First-principles data

| crystal | space group | system | theory | remark | maximum zone-center phonon frequency (no LO-TO splitting) [1/cm] | observed |
|---|---|---|---|---|---|---|
| LiCuS | P63/mmc, no. 194 | +3% equibiaxial strain in (0001) | PBE | without LO-TO splitting | 340 | - |
| ZnSe | - | lattice parameters set to ZnS values | PBEsol | without LO-TO splitting | 269 | unstrained ZnSe (zincblende, F-43m): highest zone-centre phonon 207 cm⁻¹ (Raman scattering) |
| IrPt | R-3m, no. 166 | -1.5% equibiaxial strain in (10-10) | r²SCAN | without LO-TO splitting | 212 | - |
| akimotoite (MgSiO3) | R-3 | +3% biaxial strain in the (0001) plane | PW91 | without LO-TO splitting | 733 | unstrained MgSiO3 (R-3): highest zone-centre phonon 802 cm⁻¹ (powder, 293 K, Raman spectroscopy) |
| C | - | two-dimensional crystal, in-plane strain: +1.2%, biaxial | LCBOP (force field) | without LO-TO splitting | 1434 | - |
| WMo | Cmmm | -2.4% biaxial strain in the (001) plane | WC | without LO-TO splitting | 256 | - |
| ScGaAl2N4 | P-42m | - | PET-OMAD-S+D3(BJ) (machine-learned potential) | without LO-TO splitting | 708 | - |
| HfNb2N3 | C2/m, no. 12 | - | SevenNet-l3i5 (machine-learned potential) | without LO-TO splitting | 598 | - |